Computed values

Q: What does DFT (PBEsol) give for w-boron nitride (P6<sub>3</sub>mc, #186) (under biaxial strain of -1% in the (11-20) plane)?
A: The static dielectric constant ε<sub>0</sub> is 6.7.
Measurements on unstrained BN (phase not stated) find a static permittivity of 7.1.

Q: What does DFT (r2SCAN) give for Al<sub>2</sub>Ga<sub>2</sub>PAs<sub>3</sub> (P-4m2, #115) (under biaxial strain of -0.5% in the (001) plane)?
A: The static dielectric constant ε<sub>0</sub> is 11.3.

Task: estimate the DFT (PBEsol) result for Al<sub>2</sub>InPAs<sub>2</sub> (I-4m2, #119) (under 2 GPa pressure) (remark: doubtful).
Answer: static dielectric constant ε<sub>0</sub> 12.4

Q: What does DFT (PBEsol) give for GaAlN<sub>2</sub> (P4/mmm, #123)?
A: The static dielectric constant ε<sub>0</sub> is 30.4.

Q: What does DFT (PBEsol) give for PtK<sub>2</sub>C<sub>2</sub> (P-3m1, #164) (remark: doubtful)?
A: The static dielectric constant ε<sub>0</sub> is 14.6.

Q: What does r²SCAN+D4 give for wurtzite gallium nitride (P6<sub>3</sub>mc, #186)?
A: The static dielectric constant ε<sub>0</sub> is 9.8.
Experiment gives GaN (P63mc) a static permittivity of 9 (wurtzite).

Task: estimate the DFT (PBE) result for c-zirconium dioxide.
Answer: static dielectric constant ε<sub>0</sub> 48.3
Experimentally, it has a static permittivity of 29.3 (cubic).

Task: estimate the DFT (PBE) result for B<sub>3</sub>PAsSb (P3m1, #156).
Answer: static dielectric constant ε<sub>0</sub> 10.7

Task: estimate the DFT (PBE) result for Sn<sub>3</sub>Zr<sub>3</sub>N<sub>8</sub> (P-6, #174) (remark: doubtful).
Answer: static dielectric constant ε<sub>0</sub> 13.3

Task: estimate the DFT-LDA result for silica (P3<sub>1</sub>21, #152) (under biaxial strain of +2.4% in the (0001) plane).
Answer: static dielectric constant ε<sub>0</sub> 4.6
As measured, unstrained SiO2 (quartz, P3121) has a static permittivity of 4.5 (at 1.8 GHz).

Q: What does PBE+D3(BJ) give for Sb2Se3 (Pnma) (remark: doubtful)?
A: The static dielectric constant ε<sub>0</sub> is 85.4.
In the lab, Sb2Se3 (Pnma) shows a static permittivity of 110 (298 K, approximate, 10-16.5 GHz).

Task: estimate the DFT (PBEsol) result for InScN<sub>2</sub> (P3m1, #156) (keeping the ScGaN<sub>2</sub> lattice).
Answer: static dielectric constant ε<sub>0</sub> 11.0

Q: What does DFT (PBEsol) give for AgAlO2 (P63/mmc) (+1% biaxial strain in the (0001) plane)?
A: The static dielectric constant ε<sub>0</sub> is 10.5.

Q: What does DFT (PBEsol) give for tetragonal zirconium oxysulfide (P4/nmm, #129) (remark: doubtful)?
A: The static dielectric constant ε<sub>0</sub> is 21.4.

Q: What does DFT (PBE) give for SnGe<sub>2</sub>Si<sub>3</sub>N<sub>8</sub> (Pm, #6) (under biaxial strain of -1.2% in the (010) plane)?
A: The static dielectric constant ε<sub>0</sub> is 10.6.

Task: estimate the DFT (PBEsol) result for potassium hexafluoropalladate(IV) (Fm-3m, #225).
Answer: static dielectric constant ε<sub>0</sub> 6.6

Task: estimate the DFT (PBEsol) result for lithium scandate (I4<sub>1</sub>/amd, #141).
Answer: static dielectric constant ε<sub>0</sub> 24.0

Q: What does DFT (PBEsol) give for brizziite (sodium antimonate) (under biaxial strain of -1% in the (0001) plane)?
A: The static dielectric constant ε<sub>0</sub> is 7.6.

Q: What does DFT (PBEsol) give for ZnCdMg<sub>4</sub>O<sub>6</sub> (P2/m, #10) (under 4 GPa pressure)?
A: The static dielectric constant ε<sub>0</sub> is 14.7.

Task: estimate the DFT (PBE) result for HfSiC<sub>2</sub> (P6<sub>3</sub>mc, #186) (remark: doubtful).
Answer: static dielectric constant ε<sub>0</sub> 16.3

Q: What does DFT (PBE) give for NaGe2N3 (Cmc21) (-0.75% uniaxial strain along [010])?
A: The static dielectric constant ε<sub>0</sub> is 9.9.

Q: What does DFT (PBE) give for magnesium selenide (P6<sub>3</sub>mc, #186)?
A: The static dielectric constant ε<sub>0</sub> is 7.3.

Q: What does DFT (PBEsol) give for wurtzite boron phosphide (P6<sub>3</sub>mc, #186)?
A: The static dielectric constant ε<sub>0</sub> is 9.4.
Experiment gives BP (zincblende, F-43m) a static permittivity of 11 (300 K).

Task: estimate the DFT (PBEsol) result for InAl2P2As (Imm2) (on the lattice of GaAl2P2As) (remark: doubtful).
Answer: static dielectric constant ε<sub>0</sub> 11.5

Task: estimate the DFT (PBEsol) result for Lu2Si2O7 (C2/m) (-1.2% uniaxial strain along [100]).
Answer: static dielectric constant ε<sub>0</sub> 8.9

Q: What does PBE+D3(BJ) give for boehmite (HAlO<sub>2</sub>) (Cmc2<sub>1</sub>, #36)?
A: The static dielectric constant ε<sub>0</sub> is 7.7.

Task: estimate the DFT (PBEsol) result for TiGeO<sub>4</sub> (P2<sub>1</sub>/c, #14) (-1.5% uniaxial deformation along [100]) (remark: doubtful).
Answer: static dielectric constant ε<sub>0</sub> 159.5

Q: What does DFT (PBE) give for MgSrS<sub>2</sub> (R-3m, #166)?
A: The static dielectric constant ε<sub>0</sub> is 14.7.

Q: What does DFT (PBE) give for wurtzite beryllium oxide (P6<sub>3</sub>mc, #186) (under biaxial strain of +1.2% in the (0001) plane)?
A: The static dielectric constant ε<sub>0</sub> is 7.6.
Measurements on unstrained BeO (P63mc) find a static permittivity of 6.5 (298 K).

Q: What does DFT (PBEsol) give for lithium iodide (P6<sub>3</sub>mc, #186)?
A: The static dielectric constant ε<sub>0</sub> is 5.0.
Experimentally, LiI (Fm-3m) has a static permittivity of 16.85.

Task: estimate the DFT (PBEsol) result for germania (P6<sub>2</sub>22, #180) (keeping the TiO<sub>2</sub> lattice).
Answer: static dielectric constant ε<sub>0</sub> 7.0
When unstrained GeO2 (P42/mnm) is measured, the static permittivity is 14.5 (single crystal, in the basal plane, infrared reflectance).

Q: What does DFT (PBE) give for La<sub>2</sub>BeSb<sub>2</sub>Te (P-6m2, #187) (remark: doubtful)?
A: The static dielectric constant ε<sub>0</sub> is 21.5.